Calculated properties

According to PET-MAD-S 1.6 (machine-learned potential), tetragonal Sn$_{2}$Cd$_{2}$MgTe$_{5}$ in I-4m2, no. 119 (remark: without LO-TO splitting) has an ω$_{max}$(Γ) of 261 cm-1.
According to GGA-PBEsol, monoclinic LaAcCs$_{2}$Se$_{4}$ in P2/m, no. 10 (remark: without LO-TO splitting) has an ω$_{max}$(Γ) of 150 cm-1.
According to GGA-PBEsol, trigonal Mo$_{4}$NbZr in P-3m1, no. 164 (remark: without LO-TO splitting) has an ω$_{max}$(Γ) of 271 cm-1.
According to CHGNet 0.3.0 (machine-learned potential), rhombohedral Lu$_{2}$AsBi in R-3m, no. 166 (ε$_{biax}$ = +2.4% in the (0001) plane, all other strains zero) (remark: without LO-TO splitting) has an ω$_{max}$(Γ) of 138 cm-1.
According to vdW-DF-C09, rhombohedral HfBaP$_{2}$ in R-3m, no. 166 (remark: without LO-TO splitting) has an ω$_{max}$(Γ) of 322 cm-1.
At the GGA-PBEsol level, ε-SnAg$_{3}$ (under uniaxial strain of -0.75% in the [010] direction) (remark: without LO-TO splitting) shows an ω$_{max}$(Γ) of 162 cm-1.
At the r²SCAN level, tetragonal ordered AlAs$_{0.4}$Sb$_{0.6}$ in I-4m2, no. 119 (remark: without LO-TO splitting) shows an ω$_{max}$(Γ) of 361 cm-1.
At the r²SCAN level, tetragonal Hg$_{2}$Au$_{4}$YLa$_{5}$ in I4mm, no. 107 (remark: without LO-TO splitting) shows an ω$_{max}$(Γ) of 126 cm-1.
According to GGA-PBEsol, trigonal Al$_{2}$In$_{4}$AsSb$_{5}$ in P3m1, no. 156 (+2% (0001) biaxial strain) (remark: without LO-TO splitting) has an ω$_{max}$(Γ) of 306 cm-1.
At the HSE level, tetragonal GaIrLaN in P4/nmm, no. 129 (remark: without LO-TO splitting) shows an ω$_{max}$(Γ) of 639 cm-1.
At the r²SCAN level, tetragonal Ca$_{2}$SrNAs in P4/mmm, no. 123 (in the unit cell of SrCa$_{2}$NSb) (remark: without LO-TO splitting) shows an ω$_{max}$(Γ) of 329 cm-1.
At the GGA-PBEsol level, orthorhombic SrO$_{2}$ in Cmcm, no. 63 (under uniaxial strain of -3% in the [100] direction) (remark: without LO-TO splitting) shows an ω$_{max}$(Γ) of 897 cm-1. Experimentally, unstrained SrO2 (I4/mmm) has a highest zone-centre phonon of 865 cm⁻¹ (powder, Raman).